Calculated properties

| Compound | Symmetry | Case | Functional | Remark | Volume [Å³/atom] | lab value |
|---|---|---|---|---|---|---|
| orthorhombic Cs2HgTe2 | #55 | - | PET-MAD-S 1.6+D3(BJ) (machine-learned potential) | - | 47.5 | - |
| SiSn | I212121 | - | GFN1-xTB (tight binding) | doubtful: it relaxed to a cell whose proportions differ from the given one's by over 8% | 25.3 | - |
| 15R-SiC | R3m | +1.5% biaxial strain in the (0001) plane | PBEsol | - | 10.6 | unstrained SiC (P3m1): volume = 10.34 Å³/atom (diffraction) |
| Sn3SeTe2 | P-3m1 | -2.25% biaxial strain in the (0001) plane | PET-OMAD-S (machine-learned potential) | - | 28.9 | - |
| tetragonal Ti2GeSi | #123 | at 8 gigapascals | revTPSS | - | 14.0 | - |
| trigonal Ti3AlN4 | #156 | - | PET-OMAD-S (machine-learned potential) | - | 11.5 | - |
| trigonal GaAlPAs | #156 | (0001) in-plane biaxial strain of +0.5% | GFN1-xTB (tight binding) | - | 22.6 | - |
| tetragonal V3Fe3Co2 | #115 | - | LDA | - | 10.9 | - |
| WMo3Se3S3Te2 | Pm | +3% biaxial strain in the (001) plane | PBE+D3(BJ) | - | 20.9 | - |
| coloradoite (mercury(II) telluride) | - | - | PBE+D3 | - | 35.6 | volume = 33.70 Å³/atom (diffraction) |
| cubic disilver oxide | #224 | under uniaxial strain of -0.8% in the [110] direction | PBE | - | 18.5 | unstrained Ag2O (Pn-3m): volume = 17.50 Å³/atom (diffraction) |
| orthorhombic W2CoPt | #25 | at 2 gigapascals | PET-MAD-S 1.6 (machine-learned potential) | - | 14.1 | - |
| monoclinic Hf5InN6 | #12 | - | MACE-MPA-0 (machine-learned potential) | - | 11.9 | - |
| high tridymite (silicon(IV) oxide) | - | - | WC | - | 17.4 | volume = 15.23 Å³/atom (diffraction) |
| tetragonal Ruddlesden-Popper Sr3Hf2O7 | - | - | MACE-MPA-0+D3(BJ) (machine-learned potential) | - | 14.7 | - |
| monoclinic zirconium(IV) silicate | #13 | - | PET-MAD-S 1.6 (machine-learned potential) | - | 11.2 | ZrSiO4 (I41/amd): volume = 10.94 Å³/atom (diffraction) |